DFT results

ScSn2BiO6 (Imm2), -1.5% biaxial strain in the (001) plane
functional: PET-OMat-S+D3(BJ) (machine-learned potential)
mean atomic volume: 14.7 Å3/atom

ordered In0.75Ga0.25Te (Pm)
functional: r2SCAN+D3(BJ)
effective mass of electrons: 0.12 m₀

RbAu3NI (P3m1)
functional: PET-OMAD-S (machine-learned potential)
shear modulus (VRH average): 7.00 GPa
Young's modulus (Voigt–Reuss–Hill average): 18.83 GPa
C11: 48.29 GPa
C12: 39.24 GPa
C13: 12.07 GPa
C33: 14.01 GPa

ordered Sn0.2Si0.8C (R3m), +3.6% biaxial strain in the (11-20) plane, other dimensions held
functional: PET-OMAD-S+D3(BJ) (machine-learned potential)
energy relative to the unstrained structure: 43.34 meV/atom
avg. in-plane stress (+ = tension): 16.00 GPa

ZrReS4 (P-6m2)
functional: LDA
magnetization M: 0.00 Bohr magnetons per atom

mercury sulfide (P63mc)
functional: GGA-PBE
mean atomic volume: 26.9 Å3/atom
experiment: HgS (F-43m): volume = 25.05 Å³/atom (diffraction)

Fe4PtNi3 (Cmmm), +1% uniaxial strain along [010]
functional: GGA-PBE
longest Pt bond length in the first coordination shell: 2.605 Å
average strain perpendicular to the loading direction: -0.315 %

InTlAlAs3 (Cm)
functional: GGA-PBEsol
E_form: -0.15 eV/atom

In2TeP (Ama2)
functional: LDA
E_form: 0.00 eV/atom

LiCo6P4 (P-6m2), +1.5% biaxial strain in the (10-10) plane
functional: PET-OMAD-S (machine-learned potential)
energy relative to the unstrained structure: 5.505 meV/atom
avg. in-plane stress (+ = tension): 5.303 GPa

CsPt2Se3 (R-3m)
functional: r²SCAN
E_form: -0.79 eV/atom

K2TaBiO6 (P4/mmm)
functional: r²SCAN
mean atomic volume: 13.6 Å3/atom

Ga5AlAs6 (R3)
functional: GGA-PBE
lattice constant a: 7.036 Å
unit-cell parameter c: 20.08 Å
mass per unit volume: 4.775 g cm⁻³
average nearest-neighbor distance ⟨dNN⟩: 2.490 Å
distance from aluminum to the closest atom in its first coordination shell: 2.481 Å
longest Al bond length in the first coordination shell: 2.494 Å

zinc-blende tantalum carbide, at 3 GPa
functional: SevenNet-0 (machine-learned potential)
mean atomic volume: 13.9 Å3/atom
experiment: TaC (Fm-3m) at ambient pressure: volume = 11.04 Å³/atom (diffraction)

ordered In0.25Ga0.25Al0.5P (R3m), +1.5% biaxial strain in the (10-10) plane, other dimensions held
functional: GGA-PBEsol
energy relative to the unstrained structure: 5.560 meV/atom
avg. in-plane stress (+ = tension): 2.739 GPa

SrPbTi2O6 (P4/mmm), +0.75% biaxial strain in the (001) plane
functional: r²SCAN
lattice constant a: 3.955 Å
unit-cell parameter c: 7.817 Å
mass per unit volume: 6.608 g cm⁻³
average nearest-neighbor distance ⟨dNN⟩: 2.126 Å
distance from strontium to the closest atom in its first coordination shell: 2.755 Å
longest Sr bond length in the first coordination shell: 2.797 Å